{"formula": "SnSi2O6", "sg": "C222", "xc": "SevenNet-l3i5 (machine-learned potential)", "volume [Å³/atom]": 16.6}
{"formula": "Cd2MgSeTe2", "sg": "P3m1", "case": "-1.6% uniaxial strain along [1-100]", "xc": "DFT-PBEsol", "volume [Å³/atom]": 31.4}
{"formula": "NbRu3O8", "sg": "Cmmm", "case": "at 4 GPa", "xc": "PET-OMat-S (machine-learned potential)", "volume [Å³/atom]": 10.9}
{"formula": "MoW2S6", "sg": "Cm", "case": "+2.4% biaxial strain in the (001) plane", "xc": "PBE+D3(BJ)", "volume [Å³/atom]": 18.0}
{"formula": "ZrI4", "sg": "P-43m", "case": "-2% biaxial strain in the (001) plane", "xc": "CHGNet 0.3.0+D3(BJ) (machine-learned potential)", "volume [Å³/atom]": 44.4}
{"formula": "GeScBiTe4", "sg": "I-4m2", "case": "+3% uniaxial strain along [001]", "xc": "PET-MAD-S 1.6 (machine-learned potential)", "volume [Å³/atom]": 32.9}
{"formula": "SnZrSr2O6", "sg": "P4/mcc", "xc": "SevenNet-l3i5 (machine-learned potential)", "volume [Å³/atom]": 14.1}
{"formula": "Nb4SSe7", "sg": "P3m1", "xc": "GFN1-xTB (tight binding)", "volume [Å³/atom]": 17.2}
{"formula": "gamma-TiCu", "sg": "P4/nmm", "case": "at 8 GPa", "xc": "DFT-PBE", "volume [Å³/atom]": 13.7, "experimental value": "TiCu (P4/nmm) at ambient pressure: volume = 14.22 Å³/atom (diffraction)"}
{"formula": "SnO2", "sg": "P3221", "case": "at 8 GPa", "xc": "PET-MAD-S 1.6 (machine-learned potential)", "volume [Å³/atom]": 12.2, "experimental value": "SnO2 (P42/mnm) at ambient pressure: volume = 11.92 Å³/atom (diffraction)"}
{"formula": "Ga2InAs3", "sg": "P63mc", "xc": "GFN1-xTB (tight binding)", "volume [Å³/atom]": 24.5}
{"formula": "OsNbO4", "sg": "Cmmm", "case": "+2% uniaxial strain along [100]", "xc": "DFT-PBE", "volume [Å³/atom]": 11.6}
{"formula": "SnRh2V", "sg": "I4/mmm", "xc": "SCAN", "volume [Å³/atom]": 14.9, "experimental value": "volume = 15.04 Å³/atom (diffraction)"}
{"formula": "Li2SbOF5", "sg": "P31", "case": "+0.8% biaxial strain in the (0001) plane", "xc": "MACE-MPA-0 (machine-learned potential)", "volume [Å³/atom]": 12.0}
{"formula": "NiPdGe2", "sg": "Pmc21", "case": "-3% biaxial strain in the (001) plane", "xc": "DFT-PBEsol", "volume [Å³/atom]": 14.2}
{"formula": "ordered Hf0.25Zr0.75Si0.5Ge0.5", "sg": "Pm", "xc": "optB88-vdW", "volume [Å³/atom]": 18.4}
{"formula": "O3-type RuNaO2", "case": "-1.5% uniaxial strain along [0001]", "xc": "DFT-PBE", "volume [Å³/atom]": 11.0, "experimental value": "unstrained RuNaO2 (R-3m): volume = 10.84 Å³/atom (diffraction)"}
{"formula": "monoclinic CoGe", "case": "+1.6% biaxial strain in the (001) plane", "xc": "PET-MAD-S 1.6 (machine-learned potential)", "volume [Å³/atom]": 13.2}
{"formula": "TaRu2Ag", "sg": "Fm-3m", "case": "at 10 GPa", "xc": "MACE-MPA-0 (machine-learned potential)", "volume [Å³/atom]": 15.1}
{"formula": "NbBiPb2O6", "sg": "I4/m", "xc": "DFT-PBEsol", "volume [Å³/atom]": 14.8}
{"formula": "SC16 GaAs", "xc": "GFN1-xTB (tight binding)", "volume [Å³/atom]": 22.1, "experimental value": "GaAs (F-43m): volume = 22.59 Å³/atom (diffraction)"}
{"formula": "Ge2ZrSnO6", "sg": "R3m", "xc": "DFT-PBEsol", "volume [Å³/atom]": 14.0}
{"formula": "AuSc2NaO4", "sg": "C2/m", "xc": "MACE-MPA-0 (machine-learned potential)", "volume [Å³/atom]": 14.4}
{"formula": "Hf3Co3Sb4", "sg": "I-43d", "xc": "DFT-PBE", "volume [Å³/atom]": 18.8}
{"formula": "LaSb2", "sg": "Cmce", "case": "-2.4% biaxial strain in the (001) plane", "xc": "DFT-PBEsol", "volume [Å³/atom]": 28.9}
{"formula": "GaIn5Pt3Gd", "sg": "Pmmn", "xc": "PBE+U", "volume [Å³/atom]": 21.7}
{"formula": "B11 ZrAg", "sg": "P4/nmm", "xc": "EAM (force field)", "remark": "doubtful: it relaxed to a cell whose proportions differ from the given one's by over 8%", "volume [Å³/atom]": 20.4, "experimental value": "volume = 19.85 Å³/atom (diffraction)"}
{"formula": "ordered BaZr0.5Hf0.5O3", "sg": "Fm-3m", "xc": "SevenNet-l3i5 (machine-learned potential)", "volume [Å³/atom]": 15.1}
{"formula": "GaTlTe2", "sg": "I4/mcm", "case": "-1.5% uniaxial strain along [001]", "xc": "MACE-MPA-0 (machine-learned potential)", "volume [Å³/atom]": 32.4, "experimental value": "unstrained GaTlTe2 (I4/mcm): volume = 30.48 Å³/atom (diffraction)"}
{"formula": "Zn4LaLiGe4", "sg": "P4mm", "xc": "PET-OMAD-S (machine-learned potential)", "volume [Å³/atom]": 18.7}
{"formula": "ordered HfTa0.5Nb0.5C2", "sg": "C2/m", "case": "-1.5% biaxial strain in the (001) plane", "xc": "DFT-PBE", "volume [Å³/atom]": 11.6}
{"formula": "TiSnPb2O6", "sg": "Pmm2", "xc": "DFT-PBE", "volume [Å³/atom]": 14.9}